DFT results

* w-BN in P6₃mc, #186: rVV10 longitudinal acoustic velocity (polycrystalline average) 15.91 km s⁻¹, isotropic aggregate V_S 10.51 km s⁻¹, Debye temperature derived from elastic moduli 1880 K [observed: longitudinal speed of sound = 16000 m/s (wurtzite, orientational average, inelastic X-ray scattering), transverse speed of sound = 11450 m/s (wurtzite, orientational average, inelastic X-ray scattering), Debye temperature = 1400 K (wurtzite, 300 K)]
* BaPbZr₂O₆ in Fm3̄m, #225: MACE-MPA-0+D3(BJ) (machine-learned potential) longitudinal acoustic velocity (polycrystalline average) 6.284 km s⁻¹, isotropic aggregate V_S 3.471 km s⁻¹, Debye temperature derived from elastic moduli 467.9 K
* GaAs in F4̄3m, #216, constrained to the GaP lattice: SevenNet-0 (machine-learned potential) longitudinal acoustic velocity (polycrystalline average) 4.676 km s⁻¹, isotropic aggregate V_S 2.008 km s⁻¹, Debye temperature derived from elastic moduli 245.3 K [observed: unstrained GaAs (F-43m): longitudinal speed of sound = 5.24 km/s, transverse speed of sound = 3.35 km/s (300 K), Debye temperature = 360 K (300 K)]
* Al₃P₂As in Imm2, #44: PBEsol longitudinal acoustic velocity (polycrystalline average) 7.026 km s⁻¹, isotropic aggregate V_S 3.922 km s⁻¹, Debye temperature derived from elastic moduli 469.3 K
* antifluorite Mg2Sn in Fm-3m: LDA longitudinal acoustic velocity (polycrystalline average) 4.827 km s⁻¹, isotropic aggregate V_S 2.835 km s⁻¹, Debye temperature derived from elastic moduli 321.2 K [observed: Debye temperature = 240 K (300 K)]
* L12 La₃In in Pm3̄m, #221: MACE-MPA-0 (machine-learned potential) longitudinal acoustic velocity (polycrystalline average) 3.136 km s⁻¹, isotropic aggregate V_S 1.820 km s⁻¹, Debye temperature derived from elastic moduli 188.0 K
* TiWCo₄ in F4̄3m, #216: EAM (force field) longitudinal acoustic velocity (polycrystalline average) 5.429 km s⁻¹, isotropic aggregate V_S 2.752 km s⁻¹, Debye temperature derived from elastic moduli 391.4 K
* zinc-blende CdSe: Stillinger-Weber (force field) longitudinal acoustic velocity (polycrystalline average) 4.072 km s⁻¹, isotropic aggregate V_S 2.333 km s⁻¹, Debye temperature derived from elastic moduli 255.1 K [observed: CdSe (P63mc): longitudinal speed of sound = 3.68 km/s (polycrystal, 295 K, ultrasonic pulse-echo), transverse speed of sound = 1.622 km/s (polycrystal, 295 K, ultrasonic pulse-echo), Debye temperature = 180 K]